Computed values

| compound | symmetry | case | method | remark | result | lab value |
|---|---|---|---|---|---|---|
| BaSr$_3$O$_3$ | #44 | (001) plane strained biaxially by +0.5% | DFT-PBEsol | - | mean atomic volume 27.1 Å³ per atom | - |
| ZrVSe$_4$ | #10 | - | r2SCAN+rVV10 | - | mean atomic volume 23.0 Å³ per atom | - |
| YAgSe$_2$ | #12 | (100) plane strained biaxially by -3% | DFT-r2SCAN | - | mean atomic volume 25.2 Å³ per atom | - |
| wolframite-type MgWO$_4$ | - | ε = +1.5% along [100], all other strain components zero | DFT-PBEsol | - | E$_{strained}$ − E$_{unstrained}$ 1.388 meV atom⁻¹; uniaxial stress (tension positive) 3.188 GPa | - |
| BaMgNi5P2 | P4/mmm | - | DFT (LDA) | doubtful: it includes the strain energy of another functional's geometry | formation enthalpy -0.61 eV atom⁻¹ | - |
| monoclinic BaBiO$_3$ | #12 | uniaxially strained by -1.5% along [001] | WC | - | mean atomic volume 16.8 Å³ per atom | unstrained BaBiO3 (C2/m): volume = 16.42 Å³/atom (diffraction) |
| MgPb$_5$Se$_2$Te$_4$ | #156 | - | HSEsol | - | computed bandgap energy 1.11 eV | - |
| Zn$_3$ScInSe$_6$ | #146 | - | DFT-r2SCAN | - | direction-averaged hole mass m$_h$ (harmonic mean) 0.701 m_0 | - |